{"formula": "EuF2", "sg": "Fm-3m", "xc": "optB86b-vdW", "B_0 [GPa]": 73, "observed": "bulk modulus 64.4 GPa (fluorite, single crystal, 300 K, adiabatic, from single-crystal constants, ultrasonic pulse)"}
{"formula": "tetragonal BaLa₂ZnO₅", "sg": "I4/mcm", "xc": "B3LYP", "remark": "of the electrons alone, at long wavelengths", "index of refraction": 2.02, "optical anisotropy Δn": 0.0182}
{"formula": "monoclinic NaSmP₂S₆", "sg": "P2₁/c", "xc": "optB86b-vdW", "mean atomic volume [Å³ per atom]": 21.6, "observed": "volume 21.80 Å³/atom (diffraction)"}
{"formula": "perovskite KNiF₃", "sg": "Pm3̄m", "xc": "HSE06", "elastic stiffness c33 [GPa]": 152, "elastic stiffness c44 [GPa]": 38.1, "elastic stiffness c66 [GPa]": 38.1}
{"formula": "cubic Y₂O₃", "case": "r2SCAN-optimized structure", "xc": "HLE17", "computed band gap E_g [eV]": 5.40, "observed": "band gap 5.6 eV (approximate)"}
{"formula": "orthorhombic GdSi", "sg": "Pnma", "xc": "PBE0", "lattice parameter a [Å]": 7.955, "b-axis lattice constant [Å]": 3.873, "unit cell dimension c [Å]": 5.774, "observed": "a = 7.973, b = 3.858, c = 5.753 Å (diffraction, on the paper's own axes)"}
{"formula": "γ-CuBr", "xc": "PBE+D3", "static dielectric constant": 8.4, "observed": "static permittivity 8 (zincblende, 298 K)"}
{"formula": "half-Heusler HfNiSn", "xc": "r2SCAN", "mean atomic volume [Å³ per atom]": 18.7, "observed": "volume 18.77 Å³/atom (diffraction)"}
{"formula": "Co2Al5", "sg": "P63/mmc", "xc": "BEEF-vdW", "speed of sound for longitudinal waves [km s⁻¹]": 7.45, "shear sound velocity [km s⁻¹]": 4.42, "Θ_D [K]": 606, "observed": "Debye temperature 601 K (single crystal, calorimetric, relaxation calorimetry)"}
{"formula": "osbornite (TiN)", "xc": "rev-vdW-DF2", "B_0 [GPa]": 290, "observed": "bulk modulus 288 GPa (rock salt (B1))"}
{"formula": "cubic NdN", "sg": "Fm3̄m", "xc": "PBE0", "remark": "4f levels left out", "computed band gap E_g [eV]": 1.18}
{"formula": "orthorhombic Cs₂HgSn₃S₈", "sg": "P2₁2₁2₁", "xc": "LDA", "ΔE_f [eV atom⁻¹]": -0.63}
{"formula": "C15 CePt₂", "xc": "HSE06+D3", "remark": "in its own antiferromagnetic order", "net spin moment [μ_B/atom]": 0.00}
{"formula": "monoclinic K₂WO₄", "sg": "C2/m", "xc": "PBE+D3", "ΔE_f [eV atom⁻¹]": -2.25, "observed": "formation enthalpy -1510.3 kJ/mol, or -2.2362 eV/atom"}
{"formula": "orthorhombic MgB₄", "sg": "Pnma", "xc": "AM05", "ΔE_f [eV atom⁻¹]": -0.12, "observed": "formation enthalpy -0.2179 eV/atom (298 K)"}
{"formula": "Ba4Ge3S9Cl2", "sg": "P63", "case": "on the r2SCAN+rVV10 structure", "xc": "PBE0", "computed direct band gap [eV]": 4.53, "observed": "band gap 2.91 eV (hexagonal)"}